compound & space group & system & measured & functional & result \\
\hline
PtSn4 & Ccce & - & - & DFT-r2SCAN & density of states within about 0.2 eV of the Fermi level 0.284 states/eV per atom \\
ordered Mg$_{0.5}$Zn$_{0.5}$O & R$\bar{3}$m, No. 166 & +2.4% biaxial strain parallel to (0001) & Mg0.5Zn0.5O (alloy, P63mc): band gap = 4.5 eV (film) & GW (G0W0 from PBE) & calculated smallest direct gap 4.496 eV \\
intermetallic Ti$_4$MnBi$_2$ & I4/mcm, No. 140 & - & - & DFT-PBE & volume 20 Å³ per atom \\
indium gallium antimonide (In$_2$GaSb$_3$) & Cmc2$_1$, No. 36 & - & - & DFT-PBE & formation energy -0.1 eV per atom \\